DFT results

In experiments on CaWO4 (tetragonal, I41/a), the density is 6.12 g/cm³ (293 K, X-ray density). r2SCAN predicts that CaWO4 (I41/amd) has a ρ of 5.252 g/cc, an avg. NN distance r$_{NN}$ of 1.882 Å, a lattice parameter along the a axis of 7.391 Å, a lattice parameter c of 6.666 Å and a minimum pair distance r$_{min}$ around W sites of 1.787 Å.
r2SCAN predicts that PtNiTa$_{10}$ (C2/m) has a ρ of 16.68 g/cc, an avg. NN distance r$_{NN}$ of 2.759 Å, a lattice parameter along the a axis of 6.657 Å, a cell parameter along the b axis of 9.177 Å, a lattice parameter c of 6.924 Å and a β angle of the conventional unit cell of 103.7 °.
r2SCAN predicts that YLaSeP (R3m) has a ρ of 5.449 g/cc, an avg. NN distance r$_{NN}$ of 2.885 Å, a lattice parameter along the a axis of 4.147 Å, a lattice parameter c of 20.74 Å and a mean P-site bond distance (CN = 6) of 2.880 Å.
When unstrained Cu2O (cubic, Pn-3m) is measured, the density is 6 g/cm³ (298 K). r2SCAN predicts that cuprite Cu$_2$O (-3% [110] uniaxial strain) has a ρ of 6.226 g/cc, an avg. NN distance r$_{NN}$ of 1.837 Å, a distance from copper to the closest atom in its first coordination shell of 1.836 Å, a maximum distance from Cu to its first-shell neighbors of 1.840 Å and an avg. transverse strain ε$_T$ of 1.389 %.
r2SCAN predicts that ZrCrCN (R3m) (remark: not the ground state) has a ρ of 6.441 g/cc, an avg. NN distance r$_{NN}$ of 2.179 Å, a lattice parameter along the a axis of 3.190 Å, a lattice parameter c of 14.85 Å and a mean Cr-site bond distance (CN = 6) of 2.176 Å.
r2SCAN gives Ga$_2$MgS$_3$Te (P1) a ρ of 3.706 g/cc, an avg. NN distance r$_{NN}$ of 2.361 Å, a lattice parameter along the a axis of 5.618 Å, a cell parameter along the b axis of 5.838 Å, a lattice parameter c of 6.497 Å and a S–neighbour distance averaged over the 3 closest atoms of 2.357 Å.
PBEsol gives PbW$_5$ (Cmmm) a ρ of 18.70 g/cc, an avg. NN distance r$_{NN}$ of 2.722 Å, a lattice parameter along the a axis of 4.502 Å, a cell parameter along the b axis of 13.69 Å, a lattice parameter c of 3.247 Å and a mean first-shell distance ⟨R⟩ for the W site of 2.892 Å.
r2SCAN predicts that NbLi$_3$Se$_3$Te (R3m) has a ρ of 3.102 g/cc, an avg. NN distance r$_{NN}$ of 2.502 Å, a lattice parameter along the a axis of 9.173 Å, a lattice parameter c of 10.54 Å and a mean Li-site bond distance (CN = 6) of 2.841 Å.
PBEsol gives In$_6$TeS$_{12}$ (R$\bar{3}$) a ρ of 4.659 g/cc, an avg. NN distance r$_{NN}$ of 2.543 Å, a lattice parameter along the a axis of 11.34 Å, a lattice parameter c of 11.52 Å and a mean In-site bond distance (CN = 7) of 2.822 Å.
r2SCAN predicts that CsRb3Te4 (Pm) has a ρ of 4.461 g/cc, an avg. NN distance r$_{NN}$ of 3.259 Å, a lattice parameter along the a axis of 6.000 Å, a cell parameter along the b axis of 4.936 Å, a lattice parameter c of 11.31 Å and a β angle of the conventional unit cell of 90.72 °.
r2SCAN gives FeCuSrB$_2$ (I$\bar{4}$m2) a ρ of 5.350 g/cc, an avg. NN distance r$_{NN}$ of 2.239 Å, a lattice parameter along the a axis of 3.629 Å, a lattice parameter c of 10.78 Å and a mean Cu-site bond distance (CN = 4) of 2.011 Å.
r2SCAN gives ZnRu$_2$Y$_2$ (Immm) a ρ of 7.448 g/cc, an avg. NN distance r$_{NN}$ of 2.677 Å, a lattice parameter along the a axis of 4.304 Å, a cell parameter along the b axis of 5.523 Å, a lattice parameter c of 8.354 Å and a mean Y-site bond distance (CN = 15) of 3.243 Å.
r2SCAN+D3(BJ) predicts that GaSeF (C2/m) has a ρ of 4.815 g/cc, a cell parameter along the b axis of 3.763 Å, a lattice parameter c of 5.343 Å and a β angle of the conventional unit cell of 113.8 °.
r2SCAN gives In$_5$As$_4$Sb (I$\bar{4}$m2) a ρ of 5.547 g/cc, an avg. NN distance r$_{NN}$ of 2.673 Å, a lattice parameter along the a axis of 4.391 Å, a lattice parameter c of 30.92 Å and a mean In-site bond distance (CN = 4) of 2.686 Å.
r2SCAN predicts that AlZr$_4$B$_7$ (P$\bar{6}$m2) has a ρ of 5.767 g/cc, an avg. NN distance r$_{NN}$ of 2.084 Å, a lattice parameter along the a axis of 6.586 Å, a lattice parameter c of 3.585 Å, a B–neighbour distance averaged over the 3 closest atoms of 1.881 Å and an Al–neighbour distance averaged over the 3 closest atoms of 2.050 Å.
r2SCAN predicts that MgCa$_5$Ge$_2$O$_2$ (Imm2) has a ρ of 3.366 g/cc, an avg. NN distance r$_{NN}$ of 2.409 Å, a lattice parameter along the a axis of 6.610 Å, a cell parameter along the b axis of 8.984 Å, a lattice parameter c of 6.679 Å and a Ca–neighbour distance averaged over the 2 closest atoms of 2.366 Å.
r2SCAN predicts that BiFe$_2$SbO$_8$ (Immm) (remark: not the ground state) has a ρ of 6.811 g/cc, an avg. NN distance r$_{NN}$ of 2.005 Å, a lattice parameter along the a axis of 6.316 Å, a cell parameter along the b axis of 6.543 Å, a lattice parameter c of 6.731 Å and a Bi–neighbour distance averaged over the 6 closest atoms of 2.099 Å.
r2SCAN predicts that InLuYO$_2$ (I4mm) has a ρ of 6.773 g/cc, an avg. NN distance r$_{NN}$ of 2.462 Å, a lattice parameter along the a axis of 3.765 Å, a lattice parameter c of 14.20 Å and a mean In-site bond distance (CN = 22) of 3.883 Å.
Measurements on SrPt3Al2 (P6/mmm) find a = 5.663, c = 3.894 Å (293 K, diffraction). PBEsol gives SrPt3Al2 (P6/mmm) a ρ of 11.21 g/cc, an avg. NN distance r$_{NN}$ of 2.667 Å, a lattice parameter along the a axis of 5.621 Å, a lattice parameter c of 3.937 Å and a mean Sr-site bond distance (CN = 18) of 3.369 Å.
PBEsol predicts that La₂ScCu (P4mm, #99) has a ρ of 6.376 g/cc, an avg. NN distance r$_{NN}$ of 3.030 Å, a lattice parameter along the a axis of 3.464 Å, a lattice parameter c of 8.383 Å and a mean Cu-site bond distance (CN = 4) of 2.757 Å.
HSE06 gives Ca$_2$Sr$_2$P$_2$S (I4/mmm) a ρ of 2.848 g/cc, an avg. NN distance r$_{NN}$ of 2.777 Å, a lattice parameter along the a axis of 5.052 Å, a lattice parameter c of 15.96 Å and a mean P-site bond distance (CN = 9) of 3.414 Å.
r2SCAN predicts that AlB$_3$Sb$_4$ (R3m) has a ρ of 5.486 g/cc, an avg. NN distance r$_{NN}$ of 2.319 Å, a lattice parameter along the a axis of 3.848 Å, a lattice parameter c of 38.69 Å and a mean first-shell distance ⟨R⟩ for the Sb site of 2.323 Å.
r2SCAN predicts that Ge2N2O (I4/mmm) has a ρ of 4.774 g/cc, an avg. NN distance r$_{NN}$ of 1.829 Å, a lattice parameter along the a axis of 3.664 Å, a lattice parameter c of 9.807 Å and a mean Ge-site bond distance (CN = 5) of 1.921 Å.
r2SCAN+D3(BJ) gives Pd$_2$SeS$_3$ (P$\bar{3}$m1) a ρ of 5.974 g/cc, an avg. NN distance r$_{NN}$ of 2.410 Å, a lattice parameter along the a axis of 7.204 Å, a lattice parameter c of 4.799 Å, a Se–neighbour distance averaged over the 3 closest atoms of 2.522 Å and a S–neighbour distance averaged over the 3 closest atoms of 2.395 Å.